First-principles data

1. cubic strontium titanate, -3% biaxial strain in the (111) plane: PBE0 computed E_g^dir 4.217 eV [observed: unstrained SrTiO3 (cubic perovskite, Pm-3m): smallest direct gap = 3.75 eV]
2. orthorhombic Ga2AlN3 [No. 44]: HSE06@PBE computed band gap 3.79 eV [observed: Ga2AlN3 (alloy, P63mc): band gap = 4.09 eV (film, photoluminescence peak)]
3. cubic Y4Sb2Te3 [No. 215], at 2 GPa: r²SCAN cell parameter a 7.008 angstrom, ρ 4.737 g/cm³, mean nearest-neighbour (NN) spacing 3.001 angstrom, minimum distance from Sb to its nearest neighbors 2.975 angstrom, maximum distance from Sb to its first-shell neighbors 3.095 angstrom, volume strain ε_V -7.005 %
4. W3TeO12 [Pmmm]: GGA-PBE formation energy -1.79 eV/atom
5. rhombohedral Hg2Zn3S4Se [No. 160]: GGA-PBEsol cell parameter a 3.940 angstrom, lattice parameter c 49.55 angstrom, ρ 6.017 g/cm³, mean nearest-neighbour (NN) spacing 2.394 angstrom
6. hexagonal tungsten dinitride [No. 194]: GGA-PBE static relative permittivity 14.2
7. trigonal TiTa7Al2C6 [No. 156]: GGA-PBEsol density of states within about 0.4 eV of the Fermi energy 0.248 states/eV per atom
8. hcp gold [No. 194], +1% biaxial strain in the (11-20) plane: optB88-vdW mean atomic volume 18.5 Å3/atom [observed: unstrained Au (P63/mmc): volume = 17.77 Å³/atom (diffraction)]
9. monoclinic Mg3CdZn2O6 [No. 8]: GGA-PBE minimum distance from O to its nearest neighbors 1.962 angstrom, maximum distance from O to its first-shell neighbors 2.215 angstrom
10. monoclinic aluminum niobate [No. 4]: WC (remark: doubtful) m_e* 2.53 m_e
11. ferroelectric orthorhombic zirconia, +1.5% uniaxial strain along [010]: PET-MAD-S 1.6 (machine-learned potential) strain energy E_s 2.649 meV/atom, longitudinal stress in uniaxial tension (+) or compression (−) 4.896 GPa
12. orthorhombic NbPtSi2 [No. 47]: PET-OMAD-S (machine-learned potential) incompressibility 200 GPa
13. B2 ruthenium aluminide: GGA-PBEsol density of states within about 0.2 eV of the Fermi energy 0.779 states/eV per atom, mean magnitude of the group velocity on the Fermi surface 5.673 10⁵ m/s
14. trigonal copper iron selenide [No. 156], +0.75% biaxial strain in the (0001) plane: PET-OMat-S (machine-learned potential) mean atomic volume 21.6 Å3/atom [observed: unstrained CuFeSe2 (P-42c): volume = 21.12 Å³/atom (diffraction)]
15. monoclinic hafnium germanate [No. 12]: r²SCAN mean atomic volume 12.8 Å3/atom [observed: HfGeO4 (I41/a): volume = 10.34 Å³/atom (diffraction)]
16. Cd2HfTiO6 [R3]: MACE-MPA-0 (machine-learned potential) incompressibility 111 GPa
17. orthorhombic Mn3Ni3Sn2 [No. 38], -1.2% biaxial strain in the (001) plane: GGA-PBEsol mean atomic volume 12.9 Å3/atom
18. trigonal SrGeMoO6 [No. 149], -0.75% biaxial strain in the (11-20) plane: GGA-PBE m_e* 0.81 m_e
19. wurtzite beryllium telluride [No. 186]: GGA-PBEsol computed band gap 2.17 eV [observed: BeTe (zincblende, F-43m): band gap = 2.7 eV]
20. A15 vanadium-gallium, spins ferromagnetic: r²SCAN density of states within about 0.2 eV of the Fermi energy 1.117 states/eV per atom, spin polarisation near the Fermi level -46.68 %, maximum local spin moment 0.539 Bohr magnetons
21. orthorhombic Ba4AlSn3 [No. 25], +3.6% biaxial strain in the (001) plane: RPBE mean atomic volume 43.3 Å3/atom
22. m-hafnium oxide, +2% biaxial strain in the (001) plane, other dimensions held: GGA-PBE m_e* 1.58 m_e
23. orthorhombic SnSiO4 [No. 65], -4.5% biaxial strain in the (100) plane: rigid-ion Morse (force field) softest optical mode frequency at q = 0 (negative if unstable) 166.0 cm^-1
24. orthorhombic Mn3Co2Ni [No. 65]: GGA-PBEsol net magnetic moment μ 2.13 μ_B/atom